Calculated properties

DFT (r2SCAN) gives Mn₃Co₄Al (I4/mmm) a rigidity modulus of 125 GPa and a Young's modulus E of 311 GPa.

DFT (r2SCAN) predicts that Ag₃Hg (P2/m) has a rigidity modulus of 21 GPa and a Young's modulus E of 58 GPa.

DFT (r2SCAN) predicts that Ti₃MoAl₂ (P-3m1) has a rigidity modulus of 76 GPa and a Young's modulus E of 193 GPa.

r2SCAN+rVV10 gives GeOsS (P212121) a rigidity modulus of 122 GPa and a Young's modulus E of 297 GPa.

DFT (r2SCAN) gives CdIn3GeN5 (P21) a rigidity modulus of 62 GPa and a Young's modulus E of 164 GPa.

DFT (LDA) predicts that OsRh₁₅Ge₈ (Pm) has a rigidity modulus of 89 GPa and a Young's modulus E of 240 GPa.

DFT (r2SCAN) gives TaNi₄Bi (P4/nmm) a rigidity modulus of 42 GPa and a Young's modulus E of 105 GPa.

r2SCAN+rVV10 gives In4Se5S (Imma) a rigidity modulus of 16 GPa and a Young's modulus E of 43 GPa.

DFT (r2SCAN) gives Zr4Si3As4Te (Pmm2) a rigidity modulus of 69 GPa and a Young's modulus E of 171 GPa.

DFT (r2SCAN) predicts that Re₉Al₈Si₁₀ (P4/nmm) has a rigidity modulus of 172 GPa and a Young's modulus E of 411 GPa.

DFT (r2SCAN) predicts that Nd₄SmTbTa₂N₈ (C2/m) has a rigidity modulus of 123 GPa and a Young's modulus E of 303 GPa.

Measurements on NiBe (Pm-3m) find a Young's modulus of 186 GPa. DFT (r2SCAN) predicts that NiBe (Cmcm) has a rigidity modulus of 76 GPa and a Young's modulus E of 200 GPa.

DFT (r2SCAN) gives LiMg₇Sn₃VO₁₆ (P2) a rigidity modulus of 67 GPa and a Young's modulus E of 172 GPa.

DFT (r2SCAN) gives Ag₅Nb₈O₂₄ (P222) a rigidity modulus of 61 GPa and a Young's modulus E of 159 GPa.

DFT (r2SCAN) predicts that Lu₃Cu₂ZnN (Fd-3m) has a rigidity modulus of 62 GPa and a Young's modulus E of 156 GPa.

DFT (r2SCAN) gives W₉Au₆Si₁₆ (I4/mmm) a rigidity modulus of 126 GPa and a Young's modulus E of 315 GPa.